First-principles data

formula  symmetry  system  experimental value  theory  remark  result
CdHg3Te4  P-4m2  +4.5% shear strain between [100] and [001]  -  r2SCAN+D4  -  energy relative to the unstrained structure 3.899 meV atom⁻¹; τ_shear 0.841 GPa
Sr2HfRuO6  No. 12  -1% (001) biaxial strain  -  PBE  -  density of states N(E) averaged over approximately E_F ± 0.2 eV 0.279 states/eV per atom; degree of spin polarisation around E_F -98.76 %; largest on-site spin moment 1.399 μ_B; energy relative to the unstrained structure 2.273 meV atom⁻¹; direction-averaged in-plane stress σ_ip (positive for tension) -2.600 GPa
MnCoS  P-43m  -  -  PBEsol  -  volumetric mass density 6.091 g/cc; average nearest-neighbor distance ⟨d_NN⟩ 2.296 Å; lattice constant a 5.419 Å
VMo2N3  P-3m1  -  -  AM05+SOC  -  density of states N(E) averaged over approximately E_F ± 0.4 eV 0.465 states/eV per atom
gallium monotelluride  -  2D sheet  -  PBEsol  without LO-TO splitting  highest optical phonon frequency at Γ 285 cm-1
Tl2PbSe3  C2/m  -  -  PET-OMAD-S (machine-learned potential)  without LO-TO splitting  highest optical phonon frequency at Γ 122 cm-1
Cu5NiO4  Pmn21  -  -  PBE+U  -  average volume per atom 12.2 Å^3/atom
body-centered cubic metallic lithium  -  relaxed from bcc  volume 21.61 Å³/atom (293 K, diffraction)  PBEsol  -  average volume per atom 20.1 Å^3/atom
wurtzite SiGe  -  -  -  r2SCAN  -  bulk modulus K 86 GPa
HfZrTiN3  P3m1  +1.2% biaxial strain in the (0001) plane  -  r2SCAN  -  strain perpendicular to the (0001) plane -0.939 %
Cs3CeF6  No. 225  -  -  r2SCAN  -  magnetic moment per atom 0.10 μ_B/atom
TiMoSi2  Pmc21  +1.5% biaxial strain in the (100) plane  -  optB88-vdW  -  average volume per atom 14.7 Å^3/atom
HfZr  No. 187  +3% (0001) biaxial strain  -  PBEsol  -  strain perpendicular to the (0001) plane -2.207 %
Ge3SiO8  No. 71  -  -  rigid-ion Morse (force field)  -  energy relative to the Cmmm ordering 0.621 meV atom⁻¹
diarsenic trisulfide  -  2D sheet, in-plane uniaxial ε = +2%, ⊥ shortest lattice translation  -  PBEsol  -  energy relative to the unstrained structure 0.314 meV atom⁻¹; uniaxial stress (tension positive) 0.115 N/m
ScInAl4N6  No. 8  +1.5% (001) biaxial strain  -  PBE  -  theoretical VBM–CBM gap 2.52 eV